DFT results

At the r2SCAN level, Y2SbTe (R-3m) shows a cell volume per atom of 29.7 A^3/atom.
According to r2SCAN, Ti3NbAl2 (#123) has a cell volume per atom of 16.6 A^3/atom.
At the PET-OMAD-S (machine-learned potential) level, Ga4Al2N5As (#8) shows a cell volume per atom of 12.6 A^3/atom.
Experimentally, MgWO4 (P2/c) has a volume of 11.00 Å³/atom (diffraction). At the WC level, MgWO4 (I41/a) shows a cell volume per atom of 10.9 A^3/atom.
Measurements on ZrRuSi (P-62m) find a volume of 15.78 Å³/atom (diffraction). At the SG4 level, ZrRuSi (#189) shows a cell volume per atom of 15.6 A^3/atom.
At the PET-MAD-S 1.6 (machine-learned potential) level, Y2Ni2CGe2 (C2/m) (at 12 GPa) shows a cell volume per atom of 14.8 A^3/atom.
According to PBEsol, Ru6Cu2IrCo6 (#8) (-0.8% uniaxial strain along [001]) (remark: not the ground state) has a cell volume per atom of 12.0 A^3/atom.
At the rev-vdW-DF2 level, Ge2Zn2SeTe3 (P3m1) shows a cell volume per atom of 32.2 A^3/atom.
At the PBEsol level, NbTi2O6 (#136) shows a cell volume per atom of 10.8 A^3/atom.
When PtTe2 (P-3m1) is measured, the volume is 24.43 Å³/atom (diffraction). According to r2SCAN+D3(BJ), PtTe2 (#194) has a cell volume per atom of 25.7 A^3/atom.
According to r2SCAN, ordered Sc0.4In0.2Ga0.4N (#160) (at 1.5 GPa) has a cell volume per atom of 10.8 A^3/atom.
At the r2SCAN level, ordered Ga1.25Al0.75NP (#160) shows a cell volume per atom of 15.4 A^3/atom.
At the PBEsol level, Ni3Ge (#225) shows a cell volume per atom of 11.0 A^3/atom.
At the r2SCAN level, In2TiF6 (P-3m1) shows a cell volume per atom of 16.0 A^3/atom.
According to rev-vdW-DF2, InC4Se2F2 (#2) has a cell volume per atom of 16.4 A^3/atom.
At the PET-MAD-S 1.6 (machine-learned potential) level, Ag6BiSbS4Se4 (#1) shows a cell volume per atom of 25.6 A^3/atom.
At the PBEsol level, LaScAl2O6 (#123) (at 3 GPa) shows a cell volume per atom of 10.0 A^3/atom.
At the rVV10 level, HfV2SnS8 (#10) (spins ferromagnetic) shows a cell volume per atom of 20.6 A^3/atom.
According to PBEsol, IrPtNi3Al5 (#99) (-1.2% biaxial strain in the (001) plane) has a cell volume per atom of 12.5 A^3/atom.
At the BEEF-vdW level, Sc5AlTe4 (#87) (at 0.5 GPa) shows a cell volume per atom of 25.3 A^3/atom.
According to OFR2, RhNiZnGa (#216) has a cell volume per atom of 12.5 A^3/atom.
At the PBEsol level, Si6CSn4Ge (#1) (-0.5% biaxial strain in the (010) plane) shows a cell volume per atom of 22.1 A^3/atom.
According to PBEsol, Ta2RhPt (Cmmm) has a cell volume per atom of 15.7 A^3/atom.
At the optB86b-vdW level, FeRh2Ga3 (#123) shows a cell volume per atom of 13.0 A^3/atom.